mBEEF gives a neutral Cd vacancy (site 5 of 5) in Cd5ZnSe4Te2 [Cm] (36-atom cell, from the pure elements) (remark: doubtful: it includes the strain energy of another functional's geometry) a defect formation energy of 3.28 eV.
CAM-B3LYP predicts that a Ti-on-Bi substitution in trigonal SrBi₂O₆ [#162] (1 in 6) has a net spin moment of the cell of 1 μB and a largest spin moment on one atom of 0.179 μB.
PBEsol gives the (001) facet of monoclinic CaMgAuAl [#12] (22.7 Å film) a work function of 3.35 eV.
r2SCAN+rVV10+SOC predicts that a Ba-on-La substitution in tetragonal LaRuPdSi₂ [#119] (1 in 9) (remark: doubtful: it includes the strain energy of another functional's geometry) has a substitution energy of 1.66 eV.
MACE-MPA-0+D3(BJ) (machine-learned potential) predicts that monoclinic KTaO₃ [#15] has a volume of 16.3 Å³ per atom. As measured, KTaO3 (Pm-3m) has a volume of 12.69 Å³/atom (298 K, diffraction).
rVV10 predicts that trigonal ZrSi₃S₈ [#164] has a shear modulus (Hill average) of 23.21 GPa, a Young's modulus (Hill average) of 58.69 GPa, an elastic constant C11 of 142.4 GPa, an elastic constant C12 of 47.45 GPa, an elastic constant C13 of 11.04 GPa and an elastic constant C33 of 38.46 GPa.
MACE-MPA-0 (machine-learned potential) gives a Fe-on-Mn substitution in L21 MnCo₂Al (1 in 8) a substitution energy of 0.23 eV.
PBEsol gives a neutral vacant Sc site (site 2 of 3) in orthorhombic ordered Sc₀.₇₅In₀.₂₅N [#65] (32-atom cell) (remark: doubtful: the moment doesn't fit the electron count, so bands are partly filled on this k-mesh) a net spin moment of the cell of 1.594 μB and a largest spin moment on one atom of 0.166 μB.
r2SCAN+rVV10 predicts that orthorhombic Cr₃Pt₂Au₃ [#65] (remark: not the ground state) has a density of states within about 0.4 eV of the Fermi level of 0.716 states/eV per atom, a spin polarisation near the Fermi level of 59.86 %, a largest spin moment on one atom of 3.775 μB and an energy of mixing from Cr3Pt5 and Cr3Au5 in the Cmmm structure of 32.97 meV/atom.
r2SCAN+SOC gives the (101) facet of tetragonal ordered Ti₂Ge₀.₅Si₀.₅ [#124] (5.8 Å film) a density of states within about 0.2 eV of the Fermi level of 0.858 states/eV per atom.
GLLB-SC gives a 2D form of trigonal ZrSn₂S₆ [#162] (1 layer) a mean electron mass of 0.41 electron masses.
r2SCAN predicts that a Te-on-Ag substitution in cubic AgBC₄N₄ [#215] (1 in 4) has a net spin moment of the cell of 1 μB and a largest spin moment on one atom of 0.300 μB.
HISS predicts that Mg6RhAg [I4/mmm] has a density of states within about 0.4 eV of the Fermi level of 0.281 states/eV per atom.
PBEsol predicts that the (100) facet of orthorhombic YbMgGe [#62] (10.8 Å film) has a calculated band gap of 0.00 eV.
HISS gives the (010) facet of orthorhombic Cs₂Se [#43] (4.8 Å film) (remark: doubtful: it includes the strain energy of another functional's geometry) a surface energy of 0.06 J/m².
LDA predicts that InAl2C [P63/mmc] has a density of states within about 0.4 eV of the Fermi level of 0.172 states/eV per atom.
PBEsol gives a neutral Pd-on-Ba antisite defect in tetragonal BaTb₂PdO₅ [#127] (36-atom cell) a net spin moment of the cell of 50 μB and a largest spin moment on one atom of 5.914 μB.
SCAN0 gives a neutral vacant O site (site 1 of 3) in monoclinic Fe₂P₂O₇ [#12] (33-atom cell) (remark: doubtful) a calculated widest gap near the Fermi level of 4.897 eV.
MACE-MPA-0 (machine-learned potential) gives a neutral I vacancy (site 2 of 2) in CsAuI4O12 [C2] (36-atom cell, from the pure elements) a defect formation energy of 2.51 eV.
r2SCAN0 gives a neutral Te vacancy (site 2 of 5) in W3MoSe3Te5 [Cm] (24-atom cell) a calculated widest gap near the Fermi level of 1.404 eV and a calculated gap between filled and empty levels of 1.404 eV.
HSE06 gives tetragonal Cs₃InBr₄ [#139] an energy of formation of -1.65 eV per atom.
r2SCAN gives a neutral vacant Sc site (site 1 of 3) in monoclinic Sc₅NO₅ [#12] (33-atom cell, from the pure elements) a defect formation energy of 1.83 eV.
HSEsol gives a slab model of the (010) surface of Al₂Si₂O₇ (about 12 Å thick (on the ordered crystal's own axes), with In for the outermost Al) a calculated smallest direct gap of 4.359 eV.
SCAN predicts that an Ir-on-Pt substitution (site 3 of 3) in rhombohedral Th₃Pt₄ [#148] (12.5% Ir) has a density of states within about 0.4 eV of the Fermi level of 0.614 states/eV per atom.
HSE06 predicts that orthorhombic Co₂HfSiGe [#63] has an energy of formation of -0.44 eV per atom.
r2SCAN predicts that monoclinic Ag₇Sn₃ [#12] has a density of states within about 0.4 eV of the Fermi level of 0.301 states/eV per atom, a shear modulus (Hill average) of 15.47 GPa, a Young's modulus (Hill average) of 43.68 GPa, a Poisson's ratio (Hill average) of 0.412, a longitudinal speed of sound in a polycrystal of 3.294 km/s and a transverse speed of sound in a polycrystal of 1.276 km/s.
LDA predicts that a 2D form of rhombohedral Te₂As₂S [#166] (3 layers) has an ionization potential of 4.92 eV.
r2SCAN+rVV10 gives the (110) surface of PdCd [P4/mmm] (10.6 Å film) a work function of 4.29 eV.
r2SCAN predicts that a neutral vacant Si site (site 3 of 3) in tetragonal Zr₂RhPt₃Si₄ [#115] (40-atom cell, from the pure elements) has a defect formation energy of 3.48 eV.
HSE06+D3(BJ) predicts that a 2D form of monoclinic ordered Zr₀.₅Ti₀.₅SeTe [#10] (2 layers) has a calculated band gap of 0.00 eV.
HSE06@PBE gives the (110) facet of antifluorite Li₂S [#225] (22.1 Å film) a calculated band gap of 4.42 eV.
HSE06 gives a neutral vacant Al site (site 2 of 3) in monoclinic ordered In₀.₅Ga₀.₁₂₅Al₀.₃₇₅N [#8] (32-atom cell, from the pure elements) (remark: doubtful: it includes the strain energy of another functional's geometry) a defect formation energy of 8.95 eV.